Simulation summary

1. Rh4NiCu (P3m1), -2.4% uniaxial strain parallel to [0001]: PBEsol+SOC near-Fermi-level density of states (DOS, window half-width ≈ 0.2 eV) 1.514 states/eV per atom, largest local spin magnetic moment μ_spin 0.658 μB, highest atom-resolved orbital moment m_L in absolute value 0.055 μB
2. Al4NP2Sb (Amm2): BEEF-vdW atomic volume 19.9 Å³ per atom
3. Ga2SSe2 (I4_1md), under 2 GPa: DFT (PBEsol) median of the optical transition energies 5.407 eV
4. rhombohedral perovskite LaAlO3: CAM-B3LYP computed band gap 8.81 eV [measured: band gap 5.6 eV (single crystal, optical measurement)]
5. InAl3As4 (P2/c): MACE-MPA-0 (machine-learned potential) heat of formation -0.16 eV per atom
6. TiCoPtAl (Pmma): SevenNet-0 (machine-learned potential) atomic volume 14.1 Å³ per atom
7. VCrPt2 (P4/mmm): HLE17 (remark: doubtful: the run may have ended in a false, metastable or unconverged electronic or spin state) near-Fermi-level density of states (DOS, window half-width ≈ 0.4 eV) 1.018 states/eV per atom, spin polarization ratio near the Fermi energy 26.30 %, largest local spin magnetic moment μ_spin 4.051 μB
8. Na2AlH5 (P4/mmm): r2SCAN+SOC average electron effective mass 0.45 m_0
9. InAl3SbAs3 (P1): DFT (PBEsol) computed smallest valence-to-conduction band gap at the same k-point 0.764 eV
10. CrGeO3 (Pmma), collinear AFM, moments changing sign from one (100) plane to the next: PBEsol+SOC total magnetic moment per atom 0.00 μB/atom
11. ZrNH (P4_2/mmc): OFR2 near-Fermi-level density of states (DOS, window half-width ≈ 0.4 eV) 0.121 states/eV per atom, configurational energy (F-43m ordering taken as zero) 251.3 meV per atom
12. CsCuSe (P6_3/mmc), in the TlCuSe lattice: r2SCANh computed band gap 1.66 eV
13. Sr7Bi3O2 (I4/mmm): MACE-MPA-0 (machine-learned potential) heat of formation -1.55 eV per atom
14. CaCd5Se6 (C2/m): r2SCAN meta-GGA (remark: doubtful) orientationally averaged effective hole mass (harmonic average) 0.451 m_0
15. Au2MnGeSe4 (I-42m): DFT (PBEsol) total magnetic moment per atom 0.57 μB/atom
16. CoPd5Si3 (I-4m2): rev-vdW-DF2 (remark: doubtful: it includes the strain energy of another functional's geometry) heat of formation -0.52 eV per atom
17. C3H5N9 (P-1), (001) biaxial strain, ε = +1.5%: r2SCAN+D3(BJ) average electron effective mass 2.40 m_0
18. Hf2Ag2ZnF14 (C2/m): SevenNet-l3i5 (machine-learned potential) Hill shear modulus 26.15 GPa, Young's modulus (Voigt–Reuss–Hill average) 70.02 GPa, Voigt-Reuss-Hill Poisson ratio ν_VRH 0.339, longitudinal sound speed in the polycrystalline material 4.506 km/s, shear sound speed (polycrystalline) 2.225 km/s, elastic-constant Debye temperature T_D 301.8 K
19. Ga3AlBAs5 (R3m): r2SCAN+SOC atomic volume 21.0 Å³ per atom
20. Ge (P4_32_12), (100) biaxial strain, ε = +3%: PET-OMat-S (machine-learned potential) E(ε) − E(0) 14.32 meV per atom, average in-plane stress (σ_xx + σ_yy)/2 (tensile > 0) 3.285 GPa
21. VPtS3Se (P3m1), collinear AFM, moments changing sign from one (10-10) plane to the next: HSE06+D3(BJ) largest local spin magnetic moment μ_spin 1.291 μB
22. Mg2Cu (Fm-3m): HSE06 hybrid DFT (remark: doubtful: it includes the strain energy of another functional's geometry) structural energy difference relative to the P-3m1 form -15.50 meV per atom
23. K2TaAlO6 (Fm-3m), under uniaxial strain of -4.5% in the [001] direction, other dimensions fixed: r2SCAN+SOC near-Fermi-level density of states (DOS, window half-width ≈ 0.2 eV) 0.576 states/eV per atom, E(ε) − E(0) 27.00 meV per atom, σ_uniaxial (tensile > 0) -17.73 GPa
24. In3GaS4 (P3m1): rev-vdW-DF2 heat of formation -0.61 eV per atom
25. B3N2P (Fmm2): r2SCAN+D3(BJ) median of the optical transition energies 5.009 eV
26. Ir2I5Br (Cm): rev-vdW-DF2 computed smallest valence-to-conduction band gap at the same k-point 1.200 eV
27. HfNiSiAs (P4/nmm): r2SCAN meta-GGA total magnetic moment per atom 0.11 μB/atom
28. HfTaMn2 (Fm-3m): r2SCAN meta-GGA (remark: doubtful: it includes the strain energy of another functional's geometry) configurational energy (P4/mmm ordering taken as zero) 5.999 meV per atom
29. Sc6AsP2Sb3 (C2/m), -1.5% biaxial strain parallel to (010), zero out-of-plane strain: r2SCAN+SOC near-Fermi-level density of states (DOS, window half-width ≈ 0.4 eV) 0.195 states/eV per atom
30. MgTa2O6 (P42/mnm), +3% uniaxial strain along [110]: DFT (PBEsol) atomic volume 11.6 Å³ per atom [measured: unstrained MgTa2O6 (P42/mnm): volume 11.38 Å³/atom (diffraction)]
31. Mn3FeCo4 (I4/mmm): MACE-MPA-0 (machine-learned potential) heat of formation 0.01 eV per atom
32. In5PAs4 (Imm2): PBEsol0 (remark: doubtful: the k-mesh, or the interpolation on it, may be too coarse) computed band gap 0.95 eV